According to PBEsol+SOC, TiMn2B4 (Immm) has an electronic density of states near the Fermi level (within about 0.2 eV) of 0.390 states/eV per atom, a max. atomic spin moment ms of 2.032 Bohr magnetons and a largest orbital moment magnitude on any atom of 0.018 Bohr magnetons.
At the hybrid DFT (HSE06) level, Sc3GeN (Pm-3m) (P = 12 GPa) shows an electronic density of states near the Fermi level (within about 0.2 eV) of 0.421 states/eV per atom.
At the DFT (PBEsol) level, BeAu2SiTe4 (I-42m) shows an electronic density of states near the Fermi level (within about 0.2 eV) of 0.116 states/eV per atom.
At the optB88-vdW level, V3Ta2Al (P4/mmm) shows an electronic density of states near the Fermi level (within about 0.2 eV) of 0.989 states/eV per atom.
At the DFT (r2SCAN) level, CuAu-type NiPt (shear strain of +4.5% between the [001] and [100] directions) shows an electronic density of states near the Fermi level (within about 0.2 eV) of 1.003 states/eV per atom, a mean magnitude of the group velocity on the Fermi surface of 4.078 10⁵ m/s, a near-EF spin polarization of -62.16 %, a max. atomic spin moment ms of 0.946 Bohr magnetons, a strain energy per atom of 11.37 meV/atom and a shear stress of 6.171 GPa. When unstrained Ni0.5Pt0.5 (alloy, Fm-3m) is measured, the ordered moment is 0.28 μB (for Ni, magnetic diffuse neutron scattering).
According to hybrid DFT (HSE06), TaAg8 (I4/mmm) (+0.8% equibiaxial strain in (001)) has an electronic density of states near the Fermi level (within about 0.2 eV) of 0.508 states/eV per atom.
According to DFT (r2SCAN), PdCoNiAuIn6 (Pm) (under biaxial strain of +3% in the (001) plane, other dimensions fixed) has an electronic density of states near the Fermi level (within about 0.2 eV) of 0.351 states/eV per atom and a half-trace of the in-plane stress tensor (compression negative) of 6.019 GPa.
According to SCAN+rVV10, Nb2Ru (I4/mmm) has an electronic density of states near the Fermi level (within about 0.2 eV) of 0.818 states/eV per atom and a mean magnitude of the group velocity on the Fermi surface of 4.254 10⁵ m/s.